| Formula | Symmetry | Case | Theory | Remark | Result | experiment |
|---|---|---|---|---|---|---|
| Ga2Al2PAs3 | Cm | neutral V_Ga defect (site 3 of 3), 32-atom simulation cell | DFT (LDA) | - | calculated maximum gap around the Fermi energy 0.961 eV; calculated energy gap between occupied and unoccupied states 0.000 eV | - |
| MgTe (magnesium telluride) | F-43m | Ge_Te defect, site fraction 1/16 | RS-DDH | doubtful: the run may have ended in a false, metastable or unconverged electronic or spin state | calculated maximum gap around the Fermi energy 1.359 eV | undoped MgTe (F-43m): band gap = 3.5 eV (quoted in the Experimental column of Table 1) |
| TlIO3 | R3m | neutral Tl vacancy, 45-atom cell | DFT-HSE06 | doubtful: a missing or small moment may come from starting with too little spin, or none | calculated maximum gap around the Fermi energy 2.846 eV; calculated energy gap between occupied and unoccupied states 0.000 eV | - |
| La3NiAlS7 | P63 | - | optB88-vdW | not the ground state; doubtful | calculated maximum gap around the Fermi energy 0.762 eV | - |
| β-uranous-uranic oxide | - | Er_U defect (site 1 of 3), site fraction 1/12 | DFT-HSE06 | doubtful | calculated maximum gap around the Fermi energy 1.746 eV | U3O8 (Amm2): band gap = 1.89 eV (film, UV-vis spectroscopy) |
| CsRbHgTe | F-43m | - | DFT (LDA) | - | calculated maximum gap around the Fermi energy 1.754 eV; calculated energy gap between occupied and unoccupied states 1.754 eV | - |
| CaWO4 (calcium wolframate) | I41/a | Sn_Ca defect, with 12.5% tin | DFT-HSE06 | - | calculated maximum gap around the Fermi energy 4.171 eV; calculated energy gap between occupied and unoccupied states 4.171 eV | - |
| ZrTi2GeO8 | Cmm2 | neutral V_Ti defect (site 1 of 2), 48-atom simulation cell | r2SCAN+D3(BJ)-ATM | - | calculated maximum gap around the Fermi energy 1.917 eV; calculated energy gap between occupied and unoccupied states 0.000 eV | - |
| PdTe2O5 | C2/c | Se substituting for Te, 1 in 8 | DFT-r2SCAN | - | calculated maximum gap around the Fermi energy 1.086 eV; calculated energy gap between occupied and unoccupied states 1.086 eV | - |
| Ca4IrO6 | R-3c | In_Ir defect, site fraction 1/4 | DFT-PBEsol | - | calculated maximum gap around the Fermi energy 2.656 eV; calculated energy gap between occupied and unoccupied states 0.000 eV | - |
| HfSnS2Se2 | C2 | - | DFT-HSE06 | - | calculated maximum gap around the Fermi energy 0.722 eV; calculated energy gap between occupied and unoccupied states 0.722 eV | - |
| Ga7N3As4 | R3 | neutral V_Ga defect (site 1 of 3), 42-atom simulation cell | M08-HX | - | calculated maximum gap around the Fermi energy 1.111 eV; calculated energy gap between occupied and unoccupied states 0.000 eV | - |
| InGa5AlP7 | Imm2 | B_Ga defect (site 3 of 5), site fraction 1/10 | DFT-HSE06 | - | calculated maximum gap around the Fermi energy 1.903 eV; calculated energy gap between occupied and unoccupied states 1.903 eV | - |
| Al7P6As | Imm2 | - | DD-RSH-CAM | - | calculated maximum gap around the Fermi energy 2.344 eV; calculated energy gap between occupied and unoccupied states 2.344 eV | - |
| Cd2MnHgTe4 | Pmm2 | Bi_Mn defect, site fraction 1/4 | DFT-HSE06 | doubtful: the moment doesn't fit the electron count, so bands are partly filled on this k-mesh | calculated maximum gap around the Fermi energy 1.071 eV; calculated energy gap between occupied and unoccupied states 0.000 eV; net magnetic moment of the simulation cell (spin only) 5 Bohr magnetons; maximum spin magnetic moment on a single atom 4.610 Bohr magnetons | - |
| KNa2Au3P2 | R-3m | neutral K_Au defect, 32-atom simulation cell | DFT-HSE06 | - | calculated maximum gap around the Fermi energy 0.546 eV; calculated energy gap between occupied and unoccupied states 0.546 eV | - |
| Tl2MnSiSe4 | I-42m | neutral Tl_Si defect, 32-atom simulation cell | DFT-HSE06 | not the ground state | calculated maximum gap around the Fermi energy 0.770 eV; calculated energy gap between occupied and unoccupied states 0.000 eV; net magnetic moment of the simulation cell (spin only) 19 Bohr magnetons; maximum spin magnetic moment on a single atom 4.451 Bohr magnetons | - |
| Pb3Hf2TiO9 | P3m1 | Nb substituting for Hf (site 1 of 2), 1 in 4 | TM | doubtful: the moment doesn't fit the electron count, so bands are partly filled on this k-mesh | calculated maximum gap around the Fermi energy 2.531 eV; calculated energy gap between occupied and unoccupied states 0.000 eV | - |
| NaGeCl3 | R3c | neutral Cl vacancy, 30-atom cell | r2SCAN50 | doubtful | calculated maximum gap around the Fermi energy 4.665 eV | - |
| RbKPdBr4 | Pmmm | neutral Pd vacancy, 28-atom cell | DFT-r2SCAN | - | calculated maximum gap around the Fermi energy 2.083 eV; calculated energy gap between occupied and unoccupied states 0.722 eV | - |
| CuGaCl2I2 | P1 | Te_Cl defect (site 1 of 2), site fraction 1/12 | DFT-r2SCAN | - | calculated maximum gap around the Fermi energy 1.662 eV; calculated energy gap between occupied and unoccupied states 0.648 eV | - |
| InGa4Al2As7 | R3m | - | PBE0 | - | calculated maximum gap around the Fermi energy 1.675 eV; calculated energy gap between occupied and unoccupied states 1.675 eV | - |
| In2Ga2P3As | Cm | Al_In defect (next to 4 P), site fraction 1/8 | DD-r2SCANH | - | calculated maximum gap around the Fermi energy 1.508 eV; calculated energy gap between occupied and unoccupied states 1.508 eV | - |
| Ga4Al2P3As3 | Pm | - | DFT-HSE06 | - | calculated maximum gap around the Fermi energy 1.935 eV; calculated energy gap between occupied and unoccupied states 1.935 eV | - |